Simulation summary

With r2SCAN+U+rVV10, we obtain for V3BrCl2F6 [C2/m] a largest atomic moment of 1.53 μB, a magnetisation of 0.00 T and a lead of parallel spins over the best other order of -12 meV per magnetic atom.
With r2SCAN+U, we obtain for Nd2NiO4 [P42/ncm] (remark: 4f moments left out) a largest atomic moment of 1.61 μB, a magnetisation of 0.00 T and a lead of parallel spins over the best other order of -119 meV per magnetic atom. Measurements on it find an ordered moment of 3.2 μB (for Nd, at 1.5 K, by neutron diffraction, on a polycrystal).
Calculations on GaNi2O4 [Imma] with r2SCAN meta-GGA (remark: the magnetic order is undecided) yield a largest atomic moment of 1.67 μB, a magnetisation of 0.17 T, a size of the spin polarisation at Fermi level of 99 % and a lead of parallel spins over the best other order of -7 meV per magnetic atom.
With r2SCAN meta-GGA, we obtain for CoCaH3 [Pm-3m] a largest atomic moment of 1.40 μB, a magnetisation of 0.00 T and a lead of parallel spins over the best other order of -329 meV per magnetic atom.
With r2SCAN meta-GGA, we obtain for Ni4CoMn4Li3Ge4 [P-43m] a largest atomic moment of 3.70 μB, a magnetisation of 1.07 T, a size of the spin polarisation at Fermi level of 100 % and a lead of parallel spins over the best other order of 90 meV per magnetic atom.
Calculations on Cr2SrO4 [Pnma] with r2SCAN meta-GGA yield a largest atomic moment of 2.40 μB, a magnetisation of 0.00 T and a lead of parallel spins over the best other order of -13 meV per magnetic atom.
Calculations on TiTa8Sn [R3m] with r2SCAN meta-GGA yield a largest atomic moment of 0.54 μB, a magnetisation of 0.03 T, a size of the spin polarisation at Fermi level of 6 % and a lead of parallel spins over the best other order of 5.2 meV per magnetic atom.
With r2SCAN+rVV10, we obtain for rambergite (manganese sulfide) a largest atomic moment of 4.11 μB, a magnetisation of 0.00 T and a lead of parallel spins over the best other order of -188 meV per magnetic atom. Measurements on MnS (P63mc) find an ordered moment of 5 μB (wurtzite, for Mn).
Calculations on Be6NiCo2 [P-62m] with r2SCAN meta-GGA yield a largest atomic moment of 1.25 μB, a magnetisation of 0.00 T, a size of the spin polarisation at Fermi level of 0.00 % and a lead of parallel spins over the best other order of -20 meV per magnetic atom.
With DFT (PBEsol), we obtain for ScFeCo4Al2 [I41/amd] a largest atomic moment of 2.67 μB, a magnetisation of 0.61 T, a size of the spin polarisation at Fermi level of 99 % and a lead of parallel spins over the best other order of 54 meV per magnetic atom.
With r2SCAN+U, we obtain for Cu2La2O5 [P-1] a largest atomic moment of 0.63 μB, a magnetisation of 0.00 T and a lead of parallel spins over the best other order of -91 meV per magnetic atom.
With r2SCAN meta-GGA, we obtain for TiFe5O8 [R-3m] a largest atomic moment of 3.55 μB, a magnetisation of 0.19 T, a size of the spin polarisation at Fermi level of 15 % and a lead of parallel spins over the best other order of -118 meV per magnetic atom.
Calculations on LiMgMn2GeAs [P4mm] with DFT (PBEsol) yield a largest atomic moment of 1.81 μB, a magnetisation of 0.00 T, a size of the spin polarisation at Fermi level of 0.00 % and a lead of parallel spins over the best other order of -15 meV per magnetic atom.
Calculations on Be2NiFe [P4/mmm] with r2SCAN meta-GGA yield a largest atomic moment of 2.37 μB, a magnetisation of 0.68 T, a size of the spin polarisation at Fermi level of 39 % and a lead of parallel spins over the best other order of 34 meV per magnetic atom.
Calculations on NiRaO3 [Pnma] with r2SCAN+U yield a largest atomic moment of 1.37 μB, a magnetisation of 0.00 T and a lead of parallel spins over the best other order of -39 meV per magnetic atom.
Calculations on Co3Si4O10Cl2 [P-1] with r2SCAN+U+rVV10 (remark: the magnetic order is undecided) yield a largest atomic moment of 2.60 μB, a magnetisation of 0.46 T and a lead of parallel spins over the best other order of 0.0 meV per magnetic atom.
Calculations on TiPt2CuO7 [P-1] with r2SCAN+U yield a largest atomic moment of 0.68 μB, a magnetisation of 0.00 T and a lead of parallel spins over the best other order of -0.9 meV per magnetic atom.
With r2SCAN meta-GGA, we obtain for CmFeB [P4/nmm] (remark: the magnetic order is undecided) a largest atomic moment of 6.85 μB, a magnetisation of 1.41 T, a size of the spin polarisation at Fermi level of 10 % and a lead of parallel spins over the best other order of 2 meV per magnetic atom.
Calculations on MoK3O4 [Pnma] with r2SCAN+U (remark: the magnetic order is undecided) yield a largest atomic moment of 0.39 μB, a magnetisation of 0.08 T and a lead of parallel spins over the best other order of 0.0 meV per magnetic atom.
Calculations on Al3MnLi3O8 [R-3m] with r2SCANh yield a largest atomic moment of 2.57 μB, a magnetisation of 0.00 T and a lead of parallel spins over the best other order of -3 meV per magnetic atom.
With r2SCAN meta-GGA, we obtain for TiMnO4 [Cmmm] a largest atomic moment of 2.49 μB, a magnetisation of 0.00 T and a lead of parallel spins over the best other order of -11 meV per magnetic atom.
With r2SCAN+U, we obtain for FeSn2SbO8 [Immm] a largest atomic moment of 4.02 μB, a magnetisation of 0.00 T and a lead of parallel spins over the best other order of -19 meV per magnetic atom.
With r2SCAN meta-GGA, we obtain for V3C8O6 [P-31m] (remark: the magnetic order is undecided) a largest atomic moment of 0.87 μB, a magnetisation of 0.21 T, a size of the spin polarisation at Fermi level of 88 % and a lead of parallel spins over the best other order of 0.0 meV per magnetic atom.
With r2SCAN meta-GGA, we obtain for Ga3Fe2N5 [I-4m2] a largest atomic moment of 3.29 μB, a magnetisation of 0.00 T and a lead of parallel spins over the best other order of -679 meV per magnetic atom.
Calculations on W4Si3O16 [P-4] with r2SCAN+U (remark: the magnetic order is undecided) yield a largest atomic moment of 0.44 μB, a magnetisation of 0.09 T and a lead of parallel spins over the best other order of 0.0 meV per magnetic atom.
With r2SCAN meta-GGA, we obtain for Al3FeCu12S16 [I-43m] a largest atomic moment of 3.12 μB, a magnetisation of 0.00 T, a size of the spin polarisation at Fermi level of 0.00 % and a lead of parallel spins over the best other order of -68 meV per magnetic atom.
Calculations on wolframite-type NiMoO4 [P2/c] with r2SCAN+U yield a largest atomic moment of 1.69 μB, a magnetisation of 0.00 T and a lead of parallel spins over the best other order of -10 meV per magnetic atom. Measurements on NiMoO4 (C2/m) find an ordered moment of 1.45 μB (for Ni, 1.5 K, neutron powder diffraction).
With r2SCAN+U, we obtain for Ni2TeO3F2 [Pnma] a largest atomic moment of 1.72 μB, a magnetisation of 0.00 T and a lead of parallel spins over the best other order of -11 meV per magnetic atom.
Calculations on ReK3N3 [P63/m] with r2SCAN meta-GGA (remark: the magnetic order is undecided) yield a largest atomic moment of 0.27 μB, a magnetisation of 0.00 T and a lead of parallel spins over the best other order of -1 meV per magnetic atom.
Calculations on PtNi3 [P63/mmc] with OFR2 yield a largest atomic moment of 0.74 μB, a magnetisation of 0.62 T, a size of the spin polarisation at Fermi level of 81 % and a lead of parallel spins over the best other order of 29 meV per magnetic atom. Experiment gives Ni0.75Pt0.25 (alloy) a saturation moment per atom of 0.44 μB.
Calculations on Cu2BiO4 [Imma] with r2SCAN+U (remark: the magnetic order is undecided) yield a largest atomic moment of 0.67 μB, a magnetisation of 0.13 T, a size of the spin polarisation at Fermi level of 74 % and a lead of parallel spins over the best other order of 1 meV per magnetic atom.
With HSE06 hybrid DFT, we obtain for CuGe2O5 [Pmc21] a largest atomic moment of 0.77 μB, a magnetisation of 0.00 T and a lead of parallel spins over the best other order of -9 meV per magnetic atom.